Computed values

At the LAK level, monoclinic Pb3Ge5Se2Te6 in Cm, no. 8 (+1% axial strain in the [100] direction) shows an effective mass of electrons of 0.42 m_0.

At the HSE06+D3 level, α-selenious anhydride shows an average volume per atom of 14.9 Å³ per atom. In experiments on it, the volume is 14.75 Å³/atom (286 K, diffraction).

According to DFT-PBEsol, Ba4Zr3TiO12 in P4/mmm has an effective mass of electrons of 0.70 m_0.

According to rev-vdW-DF2, hexagonal platinum ditelluride in P63mc, no. 186 has a D(E) averaged from about 0.2 eV below to about 0.2 eV above E_F of 0.404 states/eV per atom.